Computed values

Compound  Symmetry  experiment  Functional  Average volume per atom [Å³/atom]
Al3AsP2  Cmc2_1, No. 36  -  r2SCAN+D3(BJ)-ATM  21.1
MgCd2SeTe2  P3m1  -  PET-MAD-S 1.6 (machine-learned potential)  32.3
AlB3P4  C2/m, No. 12  -  rVV10  16.9
LaTiGe2  Cmcm  -  PBEsol  21.0
In2TeS  Cm, No. 8  -  PBE+D3(BJ)  30.6
Ga3PAsSb  P3m1, No. 156  -  PBEsol  23.7
HfZrTi2Mo2N6  Pm, No. 6  -  r2SCAN  10.6
Zr2S2SeTe  Pm, No. 6  -  PBE+D3(BJ)  24.4
Ti2SnGeO8  Immm  -  r2SCAN  10.6
CsRbNi2Cl6  P-6m2, No. 187  -  PBE  27.3
antifluorite Li2S  Fm-3m  volume = 15.62 Å³/atom (diffraction)  PBEsol  15.4
AgGaTe2  I-42d  volume = 29.51 Å³/atom (diffraction)  r2SCAN  30.7